Simulation summary

According to r²SCAN, Mg₄Pd₃AuAl₂ (C2) has a volume per atom of 17.7 A^3/atom. At the SevenNet-0 (machine-learned potential) level, Ag₂SnPbBr₆ (Cm) shows a volume per atom of 38.4 A^3/atom. At the HSE06 level, MnP-type vanadium(II) sulfide ((001) in-plane biaxial strain of +0.5%) shows a volume per atom of 13.4 A^3/atom. When unstrained VS (Pnma) is measured, the volume is 14.11 Å³/atom (diffraction). According to B1WC, cristobalite-type aluminum orthophosphate (I4̄) ((001) in-plane biaxial strain of -1%) has a volume per atom of 15.7 A^3/atom. Experimentally, unstrained AlPO4 (P3121) has a volume of 12.86 Å³/atom (diffraction). According to PET-OMAD-S (machine-learned potential), Ga₅Al₂P₃Sb₄ (R3m) has a volume per atom of 24.8 A^3/atom. According to r2SCAN+rVV10, PbGe₂Si₂ (R3m) has a volume per atom of 24.6 A^3/atom. According to r²SCAN, SrAg₂GeS₄ (I222) has a volume per atom of 22.6 A^3/atom. At the HSE06 level, ZrSi2-type hafnium disilicide shows a volume per atom of 16.2 A^3/atom. Experimentally, it has a volume of 16.23 Å³/atom (diffraction). According to SevenNet-0 (machine-learned potential), HfZrMoAu (P4mm) (remark: doubtful: it relaxed to a cell whose proportions differ from the given one's by over 8%) has a volume per atom of 19.5 A^3/atom. At the LDA level, SrHOI (P63mc) shows a volume per atom of 21.0 A^3/atom. At the r2SCAN+rVV10 level, BaMn2Bi2 (I4/mmm) (at 2 GPa) shows a volume per atom of 28.0 A^3/atom. According to MACE-MPA-0 (machine-learned potential), L21 TiFe₂Sn has a volume per atom of 13.8 A^3/atom. In experiments on it, the volume is 13.96 Å³/atom (diffraction). According to r2SCAN+D4, ordered In₀.₅Al₀.₅P₀.₂₅As₀.₇₅ (P4̄m2) ((110) in-plane biaxial strain of +1%) has a volume per atom of 24.9 A^3/atom. According to GGA-PBEsol, Ge₃Si₆C (Cm) has a volume per atom of 18.7 A^3/atom. According to HSE06+D3, H (Pa-3) (remark: doubtful: two programs disagree under rVV10) has a volume per atom of 10.6 A^3/atom. At the HSE06 level, FeRhNi4 (Amm2) (remark: doubtful: the cell isn't fully relaxed) shows a volume per atom of 12.1 A^3/atom.